Calculated properties

Q: What does r2SCAN+rVV10 give for PdPt2Cl6 (No. 14)?
A: The theoretical VBM–CBM gap is 0.85 eV.

Task: estimate the r2SCAN+rVV10 result for CsAs4O6Cl (No. 191).
Answer: theoretical VBM–CBM gap 3.97 eV

Q: What does r2SCAN meta-GGA give for Na2Mn2Cl3F3 (R32)?
A: The theoretical VBM–CBM gap is 3.86 eV.

Task: estimate the r2SCAN+rVV10 result for MgSO3·5H2O (No. 1).
Answer: theoretical VBM–CBM gap 5.53 eV

Q: What does r2SCAN meta-GGA give for Co2NbO6 (P42/mnm)?
A: The theoretical VBM–CBM gap is 0.00 eV.

Task: estimate the HSE06 hybrid DFT result for Ba2SnBr6 (No. 164).
Answer: theoretical VBM–CBM gap 2.59 eV

Q: What does GW (G₀W₀@r2SCAN) give for BaZnOS (No. 63) (start: r²SCAN)?
A: The theoretical VBM–CBM gap is 3.84 eV.
In experiments on BaZnOS (Cmcm), the optical gap is 3.9 eV (give or take 0.3, at an unstated temperature, by diffuse-reflectance spectroscopy).

Task: estimate the r2SCANh result for LaTiN2F (Cc).
Answer: theoretical VBM–CBM gap 2.49 eV

Q: What does HSE06 hybrid DFT give for CoRhI6 (No. 146)?
A: The theoretical VBM–CBM gap is 1.82 eV.

Task: estimate the HSE06 hybrid DFT result for Ga4B9N9Se4 (R-3m).
Answer: theoretical VBM–CBM gap 2.86 eV

Task: estimate the r2SCAN meta-GGA result for Th3Ni2PtP4 (No. 122).
Answer: theoretical VBM–CBM gap 0.89 eV

Q: What does DFT (PBE) give for BaCaAu2Ge2 (No. 164)?
A: The theoretical VBM–CBM gap is 0.00 eV.